First-principles data

| Formula | Symmetry | System | observed | Theory | Remark | Result |
|---|---|---|---|---|---|---|
| Li$_2$In$_2$SiS$_6$ | Cc, #9 | - | - | r²SCAN | signs depend on the cell's orientation | piezoelectric stress coefficient (e31) 0.05 C/m²; piezoelectric stress coefficient (e32) 0.08 C/m²; piezoelectric stress coefficient (e33) -0.23 C/m²; piezoelectric stress coefficient (e35) -0.06 C/m² |
| CuMoO$_4$ | P-1, #2 | - | volume 11.13 Å³/atom (diffraction) | r²SCAN | - | mean linear thermal expansion at 300 K 14.2 ppm/K; mean Gruneisen parameter at 300 K 0.91; thermal pressure at 300 K 2.3 MPa/K; zero point swelling 0.58 % of volume; volume at 300 K 12.21 Å³/atom; density at 300 K 5.07 g/cm³ |
| BaSr$_2$O$_3$ | Immm, #71 | 300 K | - | r²SCAN | - | lattice thermal conductivity within one 100 nm grain (a) 3.0 W/(m K); lattice thermal conductivity within one 100 nm grain (b) 2.2 W/(m K); lattice thermal conductivity within one 100 nm grain (c) 2.0 W/(m K) |
| Ba$_5$CaTe$_6$ | C2/m, #12 | 300 K | - | r2SCAN+rVV10 | - | frequency below which heat is carried (50%) 37 cm-1; frequency below which heat is carried (90%) 74 cm-1 |